Simulation summary

Calculations on hafnium digermanide (HfGe2) (Cmcm, orthorhombic) (+1.5% biaxial strain in the (001) plane) with DFT-r2SCAN yield an a of 3.841 Å, a b-axis lattice constant of 15.26 Å, a cell parameter along the c axis of 3.716 Å, a calculated density of 9.876 g/cc, a mean NN distance of 2.677 Å and a shortest Hf–neighbor distance in the first coordination shell of 2.771 Å. Measurements on HfGe2 (Cmcm) find a = 3.815, b = 15.004, c = 3.78 Å (diffraction, on the paper's own axes).

Calculations on Mg2NiAu (Fm-3m) (on the lattice of Mg2NiCu) with DFT-r2SCAN yield a net spin moment of 0.00 Bohr magnetons per atom.

Calculations on chalcopyrite-type zinc tin antimonide with SevenNet-l3i5 (machine-learned potential) yield a heat of formation of -0.06 eV atom⁻¹.

Calculations on Ba3Sr3S2Se4 (Cm, monoclinic) with MACE-MPA-0+D3(BJ) (machine-learned potential) yield a G_H of 27.47 GPa, a VRH-averaged elastic modulus E of 68.03 GPa, a highest Gamma-point phonon wavenumber of the calculated cell of 227.8 cm⁻¹, a ΔE_mix vs. P-3m1 Ba3SSe2 and P-3m1 Sr3SSe2 of 22.55 meV per atom, a ν_VRH of 0.238 and a speed of sound (longitudinal, polycrystalline) of 4.190 km s⁻¹.

With DFT-PBEsol, we obtain for BaZnSiGe2 (I4mm) an intrinsic resistivity at 300 K of 14.7 μΩ-cm.

With DFT-HSE06, we obtain for ZrTaTiSi6 (P2) (remark: doubtful: it includes the strain energy of another functional's geometry) a heat of formation of -0.55 eV atom⁻¹.

With DFT (LDA), we obtain for InAl3PAs3 (Pmm2, orthorhombic) a theoretical lowest direct bandgap of 1.213 eV.

With BEEF-vdW, we obtain for LiIrS2 (R-3m) (remark: without LO-TO splitting) a highest phonon wavenumber at q = 0 (without LO–TO splitting) of 324 cm⁻¹.

With DFT-PBEsol, we obtain for MgTaRu2 (P4/mmm, tetragonal) a heat of formation of -0.30 eV atom⁻¹.

Calculations on PtAu3 (P4/mmm) with TPSS yield an electronic density of states near the Fermi level (within about 0.2 eV) of 0.411 states/eV per atom and an avg. Fermi velocity v_F of 7.745 10⁵ m/s.

With DFT-r2SCAN, we obtain for CsRb2ReO4 (I-4, tetragonal) a lowest zone-centre optic mode frequency (negative when imaginary) of 53.82 cm⁻¹.

Calculations on GaAl4AsSb4 (R3m, rhombohedral) (+1.5% biaxial strain in the (0001) plane) with DFT-HSE06 yield a theoretical lowest direct bandgap of 0.376 eV, an E(ε) − E(0) of 4.945 meV per atom and a mean biaxial stress (tension positive) of 1.861 GPa.

With PET-OMat-S (machine-learned potential), we obtain for Rb2K2BeAsP (R3m, rhombohedral) (-3% uniaxial strain along [11-20]) an E(ε) − E(0) of 2.383 meV per atom and an axial stress under uniaxial loading (tensile positive) of -0.692 GPa.

With WC, we obtain for Si5C3 (R3m) (-2% uniaxial strain along [0001]) an electronic density of states near the Fermi level (within about 0.2 eV) of 0.151 states/eV per atom.

With PET-OMAD-S (machine-learned potential), we obtain for TiAuGa (F-43m, cubic) an atomic volume of 18.2 Å³/atom.

With DFT-HSE06, we obtain for Al8P5Sb3 (Pm, monoclinic) (+0.75% biaxial strain in the (010) plane) an a of 6.674 Å, a b-axis lattice constant of 4.017 Å, a cell parameter along the c axis of 14.14 Å, a calculated density of 3.223 g/cc, a mean NN distance of 2.435 Å and a shortest Sb–neighbor distance in the first coordination shell of 2.590 Å.

Calculations on NbReS3Se (P3m1, trigonal) with r2SCAN+rVV10 yield an atomic volume of 19.2 Å³/atom.

Calculations on V7Cr (I4/mmm, tetragonal) (+1.5% biaxial strain in the (001) plane) with DFT-r2SCAN yield an atomic volume of 13.2 Å³/atom.

With DFT-r2SCAN, we obtain for LaPd2Au (R-3m) a calculated density of 10.71 g/cc, a mean NN distance of 2.775 Å, an a of 4.631 Å, a cell parameter along the c axis of 13.74 Å and a mean distance between the lanthanum site and the 2 closest atoms of 2.884 Å.

With DFT-PBEsol, we obtain for Sr2NiAl (R3m, rhombohedral) a lowest zone-centre optic mode frequency (negative when imaginary) of 67.28 cm⁻¹.

With DFT-r2SCAN, we obtain for In4AlAs5 (R3m) a heat of formation of -0.42 eV atom⁻¹.

With DFT-PBEsol, we obtain for TiMoCu2 (Imm2) an atomic volume of 13.5 Å³/atom.

With r2SCAN+D3(BJ), we obtain for AgPdSn (Amm2, orthorhombic) (remark: doubtful: it includes the strain energy of another functional's geometry) a heat of formation of -0.20 eV atom⁻¹.

With DFT (LDA), we obtain for TiTaGaC (P-3m1, trigonal) (+1.5% biaxial strain in the (0001) plane) an electronic density of states near the Fermi level (within about 0.2 eV) of 0.323 states/eV per atom.

Calculations on LaCuSi2 (R-3m, rhombohedral) with DFT-PBEsol yield a heat of formation of -0.54 eV atom⁻¹.

With r2SCAN+D3(BJ), we obtain for Bi2Te3-type In2Te3 (R-3m) (+1.2% uniaxial strain along [0001]) a lowest zone-centre optic mode frequency (negative when imaginary) of -46.04 cm⁻¹.

Calculations on NbTa2VC2 (Pm) with DFT-r2SCAN yield a calculated density of 11.11 g/cc, a mean NN distance of 2.121 Å, an a of 4.866 Å, a b-axis lattice constant of 3.073 Å, a cell parameter along the c axis of 5.295 Å and an interaxial angle β in the conventional cell of 90.56 deg.

With BEEF-vdW, we obtain for NbPt3 (Pm-3m, cubic) (+0.5% biaxial strain in the (001) plane) a theoretical band-gap energy of 0.00 eV.

With LAK, we obtain for CdPdAu6 (I4/mmm, tetragonal) an electronic density of states near the Fermi level (within about 0.2 eV) of 0.307 states/eV per atom.

With MACE-MPA-0 (machine-learned potential), we obtain for RbLiCd3O4 (Cm) a heat of formation of -1.33 eV atom⁻¹.

With DFT-PBEsol, we obtain for Ir4PdPt3 (I4/mmm, tetragonal) (on the lattice of Co4PdPt3) (remark: without LO-TO splitting) a highest phonon wavenumber at q = 0 (without LO–TO splitting) of 291 cm⁻¹.

With DFT-r2SCAN, we obtain for MgSeO4 (I-4) (-0.75% biaxial strain in the (001) plane) a total (electronic + ionic) dielectric constant of 3.6.